DFT results

[MACE-MPA-0 (machine-learned potential)] Ti3V2CN4 (R-3m): energy of formation = -1.34 eV/atom
[PBE+D3(BJ)] SnCdO2 (P4mm, tetragonal): lattice constant a = 3.967 Å, lattice constant c = 4.326 Å, density = 6.419 g/cm³, mean distance to the nearest neighbour = 2.220 Å
[CHGNet 0.3.0 (machine-learned potential)] murashkoite (iron monophosphide): volume = 11.4 Å³/atom; vs measured: volume 11.80 Å³/atom (diffraction)
[DFT (PBE)] PdPtCo2 (Pmmm, orthorhombic), FM spin arrangement: density of states within about 0.4 eV of the Fermi level = 1.232 states/eV per atom, spin polarisation near the Fermi level = -67.87 %, largest spin moment on one atom = 1.912 μB